First-principles data

| crystal | space group | case | functional | remark | net magnetization [μB/atom] | lab value |
|---|---|---|---|---|---|---|
| MoTlOCl₄ | C2, no. 5 | +0.75% biaxial strain parallel to (100) | optB86b-vdW+U | - | 0.1 | - |
| MgFeGa | I4mm, no. 107 | - | rMGGAC | not the ground state | 0.7 | - |
| SrMoF₆ | P312, no. 149 | -0.8% biaxial strain parallel to (112̄0) | HLE17 | - | 0.2 | - |
| CaMnF₆ | R3̄m, no. 166 | fixed SrMnF₆ cell | PBEsol+SOC | - | 0.4 | - |
| Sr₂LaFe₂RuO₉ | P3̄m1, no. 164 | - | LDA+U | - | 0.6 | - |
| CoNi2Cu | P4/mmm | on the lattice of CoPt2Cu | PBEsol+SOC | - | 0.8 | - |
| GdIr₂Ga₂ | I4/mmm, no. 139 | -2% [001] uniaxial strain | r²SCAN | - | 1.5 | - |
| L10 CoPt | P4/mmm, no. 123 | -1% [001] uniaxial strain | TM | - | 1.1 | unstrained CoPt (P4/mmm): net moment 1.2 μB/atom |